1. Ni3Al (trinickel aluminide) (Fm-3m): r2SCAN (remark: doubtful) density of states within about 0.2 eV of the Fermi level 0.724 states/eV per atom
2. MnNbB (Fmmm): PBEsol formation energy -0.3 eV per atom
3. InAlPAs (Pmm2), +4.5% shear strain between [100] and [001]: PBEsol (remark: doubtful) electron effective mass 0.30 electron masses
4. NbBiI8 (C2/m): PBE+D3(BJ) density 5.644 g/cm³, mean distance to the nearest neighbour 2.846 Å, lattice constant a 12.83 Å, lattice constant b 8.411 Å, lattice constant c 9.429 Å, β of the conventional cell 130.4 °
5. Mn2NiAuBi2 (R3m): revPBE (remark: doubtful: it includes the strain energy of another functional's geometry) formation energy 0.1 eV per atom
6. LiGaSSe (P3m1), +1% biaxial strain in the (0001) plane: PBE+D3(BJ) lattice constant a 3.901 Å, lattice constant c 12.88 Å, density 3.673 g/cm³, mean distance to the nearest neighbour 2.407 Å, shortest distance from Ga to its first shell of neighbours 2.453 Å, longest distance from Ga to its first shell of neighbours 2.511 Å
7. InAuO2 (R-3m): PBEsol elastic constant C13 114.6 GPa, elastic constant C33 339.9 GPa, elastic constant C44 16.45 GPa, Poisson's ratio (Hill average) 0.384, longitudinal speed of sound in a polycrystal 4.316 km/s, transverse speed of sound in a polycrystal 1.873 km/s
8. SnGaScMgN4 (Pm), (100) biaxial strain, ε = +2.4%: PBEsol (remark: without LO-TO splitting) highest zone-center phonon 669 cm⁻¹
9. Au2GaAl3 (Pmmm): PET-OMat-S (machine-learned potential) shear modulus (Hill average) 21.52 GPa, Young's modulus (Hill average) 59.28 GPa
10. Sn3MnCs2O9 (P63/mmc): PBE+U lattice constant a 7.279 Å, lattice constant c 10.35 Å
11. AlGa3As4 (I-42m), ε_[100] = +2%, uniaxial: rev-vdW-DF2 computed band gap 0.6 eV; vs experiment: Ga0.75Al0.25As (alloy, F-43m): band gap 1.81 eV (film, 300 K, direct, reflectivity)
12. ZnCoSn2S4 (P4/mmm), cell parameters taken from Pb2CoZnS4: PBEsol (remark: doubtful) magnetic moment 0.2 μB per atom
13. BiCuAgPd (P3m1), cell parameters taken from PdAgCuIn: PBE density of states within about 0.2 eV of the Fermi level 0.332 states/eV per atom
14. TiO2 (titanium dioxide) (P3221): rigid-ion Morse (force field) volume 19 Å³ per atom; vs experiment: TiO2 (P42/mnm): volume 10.38 Å³/atom (diffraction)
15. NbVLi2O6 (Amm2), cell parameters taken from Li2TaNbO6: r2SCAN0 computed smallest direct gap 4.878 eV
16. Ru2ThSi2 (I4/mmm): PET-OMat-S (machine-learned potential) volume 17 Å³ per atom
17. wurtzite aluminum phosphide (P63mc), ε_[1-100] = +1%, uniaxial: PBE lattice constant a 3.914 Å, lattice constant c 6.371 Å, density 2.292 g/cm³, mean distance to the nearest neighbour 2.385 Å, shortest distance from P to its first shell of neighbours 2.385 Å, longest distance from P to its first shell of neighbours 2.393 Å; vs experiment: unstrained AlP (F-43m): density 2.42 g/cm³
18. TaBiPb2O6 (Pmna): PBEsol formation energy -1.7 eV per atom
19. SrFI (P4/nmm): rev-vdW-DF2 (remark: doubtful) hole mass (harmonic mean over directions) 0.895 m_e
20. beta-NaFeO2-type magnesium silicon nitride, (100) biaxial strain, ε = -2%: SevenNet-0+D3(BJ) (machine-learned potential) energy relative to the unstrained cell 8.959 meV/atom, mean in-plane stress, positive in tension -6.841 GPa
21. MgCd2MnS4 (Pm), +3.6% shear strain between [100] and [001]: HSE06 largest spin moment on one atom 4.461 μB
22. AlInNSb (R3m): r2SCAN (remark: doubtful) mean Fermi velocity 4.285 10⁵ m/s
23. Bi2SnInCu2Pd2 (P3m1), under +3.38% shear between [1-100] and [0001]: WC density of states within about 0.2 eV of the Fermi level 0.362 states/eV per atom
24. CdCl2 (cadmium chloride) (R-3m): PBE+D3 formation energy -1.2 eV per atom; vs experiment: formation enthalpy -389 kJ/mol (298 K)